DFT results

r2SCAN run on Zr3N2 [C2/m] finished: formation energy = -1.60 eV/atom
HSE06, as a correction to r2SCAN+rVV10 run on TmCoO3 [Pnma], (121) surface (remark: 4f levels left out) finished: ionisation energy by HSE06 = 7.76 eV, electron affinity by HSE06 at the most stable face = 4.52 eV
PBEsol run on Hf3Ir5B2 [P4/mbm] finished: density = 17.75 g/cm³, energy above competing phases = 87 meV/atom, states at Fermi level = 0.31 per eV per atom
r2SCAN run on (211) Er3Ni6Si2 surface [Im-3m], ISPIN = 1 finished: surface energy = 1.99 J/m2
r2SCAN run on GdMnAl4 [Pmma] finished: magnetic moment = 0.88 μB/atom
r2SCAN run on Al2SbAs [I-42d] finished: shear modulus = 38 GPa, Young's modulus = 96 GPa
r2SCAN run on CaNiIn2 [Cmcm] finished: density = 6.40 g/cm³, energy above competing phases = 2 meV/atom, cohesive energy = 3.33 eV/atom, states at Fermi level = 0.46 per eV per atom
r2SCAN+rVV10 run on (010) Sb4(BO4)(PO4)3 surface [Cm] finished: surface energy = 2.60 J/m2
r2SCAN run on Sc8As4S3 [C2/m] finished: bulk modulus = 88 GPa
r2SCAN+rVV10 run on Li2PdF6 [P42/mnm] finished: density = 4.14 g/cm³, energy above competing phases = -128 meV/atom, cohesive energy = 3.77 eV/atom [observed: density = 4 g/cm³ (Na2SnF6 type, pycnometry)]
r2SCAN run on Pr2Zr3O8Br2 [Pbcn], (110) surface finished: surface energy = 0.46 J/m2
r2SCAN run on Hf3GaN [Cmcm] finished: density = 12.60 g/cm³, cohesive energy = 6.47 eV/atom, states at Fermi level = 0.472 per eV per atom
r2SCAN run on Fe3B2 [Cmmm] finished: formation energy = -0.23 eV/atom
r2SCAN+rVV10 run on Lu2CoGa3 [P-3m1] finished: density = 9.64 g/cm³, energy above competing phases = 17 meV/atom, cohesive energy = 4.48 eV/atom, states at Fermi level = 0.28 per eV per atom
r2SCAN+rVV10 run on Ac2SnTe [R-3m], ISPIN = 1 finished: calculated band gap = 0.00 eV
r2SCAN run on Sr12CaAu7 [R-3] finished: calculated band gap = 0.00 eV
r2SCAN run on (113) Ca3Au3In surface [Cmcm] finished: surface energy = 0.73 J/m2
HSE06, as a correction to r2SCAN+rVV10 run on ZnAl2O4 spinel [Fd-3m], (100) surface finished: ionisation energy by HSE06 = 7.31 eV, electron affinity by HSE06 at the most stable face = 1.26 eV
r2SCAN run on Nd2Ge2O7 [Fd-3m] finished: formation energy = -2.70 eV/atom
evGW0 run on Y3BiS6 [P21/m] finished: calculated band gap = 3.09 eV
HSE06, as a correction to r2SCAN+rVV10 run on (110) CdTe surface finished: ionisation energy by HSE06 = 5.76 eV, electron affinity by HSE06 = 4.24 eV [observed: ionisation energy = 5.8 eV ((110) face); CdTe (cubic, F-43m): electron affinity = 4.28 eV]
RPA, on RPBE's structures run on (111) HfTa5C6 surface [C2/m], sites: 1 finished: adsorption energy of F in the RPA = -2.31 eV
r2SCAN run on Zr4GaC2 [Cmcm], B(i) defect finished: binding energy of one added B atom = -1.14 eV, volume that one added B atom takes up = 7.2 Å³, change of the cell's net moment with one B atom added = 0.00 μB
r2SCAN run on Li2AuGa [F-43m] finished: magnetic moment = 0.00 μB/atom